Calculations on TaMo₃Se₆Te₂ in P3m1, trigonal with r2SCAN+rVV10 yield a N(E) within ~0.4 eV of EF of 0.202 states/eV per atom, a spin polarisation in the vicinity of the Fermi level of -4.33 % and a maximum spin magnetic moment on a single atom of 0.378 μ_B.
Calculations on a neutral native S interstitial in MgZn₅S₅Se in Cm, monoclinic (36-atom simulation cell, with respect to the elemental phases) with MACE-MPA-0 (machine-learned potential) yield an E_f of 1.73 eV.
With DFT (r2SCAN), we obtain for Co4GaSe8 in I-4m2 a N(E) within ~0.4 eV of EF of 0.538 states/eV per atom.
Calculations on LuSc₃HfN₄ in Cm, monoclinic with DFT (r2SCAN) yield a density of 7.557 g cm⁻³, an average distance from each atom to its closest neighbor of 2.184 Å, a lattice parameter a of 10.19 Å, a unit-cell parameter b of 4.583 Å, a length of lattice vector c of 7.198 Å and an angle β between the conventional lattice vectors a and c of 134.6 degrees.
Calculations on a neutral Pt-on-Si antisite (site 1 of 3) in Ca₂PtPd₃Si₄ in P-4m2, tetragonal (calculated in a cell of 40 atoms) with hybrid DFT (HSE06) yield a N(E) within ~0.4 eV of EF of 0.378 states/eV per atom.
With DFT (PBEsol), we obtain for the (11-20) surface of Ca2BiSb in R3m (7.3 Å film) a surface energy γ of 0.71 J/m^2.
Calculations on Sr₂ZnGeN in P2₁/m, monoclinic with PET-OMat-S (machine-learned potential) yield a GH of 27.85 GPa, an E_VRH of 69.37 GPa, a VRH Poisson's ratio of 0.245, a polycrystalline longitudinal sound velocity of 4.247 km s⁻¹, a shear sound speed (polycrystalline) of 2.467 km s⁻¹ and a Debye temperature (elastic) of 283.6 K.
Calculations on CdI2-type SiS2 in P-3m1 with r2SCAN+D3(BJ) yield a GH of 33.87 GPa, an E_VRH of 82.14 GPa, an elastic stiffness constant C11 of 217.1 GPa, an elastic stiffness constant C12 of 45.71 GPa, an elastic stiffness constant C13 of 6.71 GPa and an elastic stiffness constant C33 of 35.23 GPa.
Calculations on a 2D form of Al₃B₅N₅P₃ in Cm, monoclinic (N = 2 layers) with HSE06+D3(BJ) yield an effective mass of electrons of 0.60 m_e.
Calculations on a neutral Cu interstitial in Sr5Cu2O8 in I4/mmm (45-atom cell) with DFT (PBEsol) (remark: doubtful: the moment doesn't fit the electron count, so bands are partly filled on this k-mesh) yield a M_tot per cell of 0.687 μ_B and a maximum spin magnetic moment on a single atom of 0.201 μ_B.
Calculations on Cd₂Mn₃O₈ in C2/m, monoclinic with PBEsol+DMFT (remark: not the ground state) yield a largest long-lived d-shell local moment in the paramagnetic state of 2.958 μ_B and a largest instantaneous d-shell magnetic moment of 3.152 μ_B.
Calculations on the (10-11) Cu₇Al₆ surface in R-3m, rhombohedral (thickness t = 8.3 Å) with hybrid DFT (HSE06) yield a calculated band gap Eg of 0.00 eV.
Calculations on In substituting for Zn (site 5 of 5) in Mg2Zn5S6Se in R3m (1 in 15) with vdW-DF2 (remark: doubtful: the moment doesn't fit the electron count, so bands are partly filled on this k-mesh) yield a M_tot per cell of 0.875 μ_B and a maximum spin magnetic moment on a single atom of 0.221 μ_B.
Calculations on Mo₃Al₈ in C2/m, monoclinic with DFT (r2SCAN) (remark: doubtful: the average over energy may be far from the value at the Fermi level itself, and can even change the other way) yield a N(E) within ~0.4 eV of EF of 0.164 states/eV per atom.
With DFT (PBEsol), we obtain for the (100) Pu₂Ni₂In surface in P4/mbm, tetragonal (thickness t = 3.5 Å) (remark: not the ground state) a calculated band gap Eg of 0.00 eV.
Calculations on the (111) surface of Cu3Si in Pm-3m (10.4 Å film) with PET-OMAD-S (machine-learned potential) yield a surface energy γ of 1.17 J/m^2.
Calculations on the (010) iridium monosilicide surface in P2₁/c, monoclinic (thickness t = 11.4 Å) with r2SCAN+SOC yield a workfunction of 4.77 eV. When IrSi (Pnma) is measured, the work function is 5.08 eV (photoemission in UHV).
With DFT (PBEsol), we obtain for Ta₄Ir in I4/m, tetragonal a N(E) within ~0.2 eV of EF of 0.590 states/eV per atom.
With DFT (r2SCAN), we obtain for a neutral Pb vacancy (site 1 of 7) in Pb₇SSe₂Te₄ in P1, triclinic (28-atom simulation cell, with respect to the elemental phases) (remark: doubtful: it includes the strain energy of another functional's geometry) an E_f of 1.92 eV.
Calculations on the (11-20) Ti₃Pt₂NiGe₃ surface in P3m1, trigonal (thickness t = 8.2 Å) with r2SCAN+rVV10 yield an E_vac − E_CBM of 4.23 eV.
With DFT (PBEsol), we obtain for a Cu substitutional on Ag in Y₂RuAgC in P4/mmm, tetragonal (substituted fraction x = 1/6) a ΔE_sub of 0.49 eV.
With DFT (PBEsol), we obtain for the (110) RuIr₃ surface in P4/mmm, tetragonal (thickness t = 5.7 Å) a surface energy γ of 3.42 J/m^2.
Calculations on the (11-20) PdCu₂Sn₂ surface in P-6m2, hexagonal (thickness t = 6.6 Å) with SOGGA (remark: doubtful: it includes the strain energy of another functional's geometry) yield a surface energy γ of 0.95 J/m^2.
With DFT (r2SCAN), we obtain for a Rh substitutional on Si in gamma-pentaniobium trisilicide (substituted fraction x = 1/12) a N(E) within ~0.4 eV of EF of 0.647 states/eV per atom.